First-principles data

| formula | space group | system | method | result | measured |
|---|---|---|---|---|---|
| beta-BiKSe₂ | - | - | BLYP | lattice constant a 4.418 Å; lattice constant c 23.577 Å | a = 4.264, c = 23.029 Å (298 K, synchrotron powder diffraction) |
| CuPbAsS₃ | Pmn2₁, orthorhombic | based on the r2SCAN crystal structure | DD-r2SCANH with spin-orbit coupling | theoretical least direct gap 1.32 eV | band gap = 1.33 eV (295 K) |
| beta-pyrochlore Os₂RbO₆ | - | - | revTPSS | spin moment of Os 0.00 μB | - |
| MoAg₂I₄O₁₄ | C2/c, monoclinic | - | r2SCAN, corrected for spin-orbit coupling | theoretical least direct gap 2.16 eV | - |
| monoclinic CuF2 | P21/c | - | LAK | spin moment of Cu 0.78 μB | ordered moment = 0.75 μB (for Cu, at 1.9 K, by neutron diffraction, on a powder) |
| InYBa₂Se₅ | Cmc2₁, orthorhombic | r2SCAN+rVV10 optimized structure | DD-RSH-CAM with spin-orbit coupling | theoretical band gap 2.38 eV | band gap = 2.31 eV (powder, diffuse reflectance) |
| cristobalite-type boron orthophosphate | I-4, tetragonal | - | hybrid DFT (HSE06) | energy of formation -2.42 eV per atom | - |
| calciotantite (Ta₄CaO₁₁) | - | - | r2SCAN0 | static permittivity 33.0 | static permittivity = 30 (in the basal plane, LCR meter) |
| L21 SnMnNi₂ | - | - | DFT (r2SCAN) | energy of formation -0.24 eV per atom | formation enthalpy = -119 kJ/mol (give or take 0.03, by high-temperature direct reaction calorimetry) |
| stibiocolumbite (NbSbO₄) | - | - | DFT (r2SCAN) | static permittivity 65.0 | - |
| A15 GaMo₃ | - | - | B3LYP | lattice constant a 4.976 Å | a = 4.943 Å (β-W type) |
| Cs₃Sb₂Br₉ (caesium antimony bromide) | P-3m1, trigonal | - | r2SCAN+D3 | lattice constant a 7.873 Å; lattice constant c 9.709 Å | a = 7.896, c = 9.699 Å (trigonal layered halide perovskite, synchrotron powder XRD) |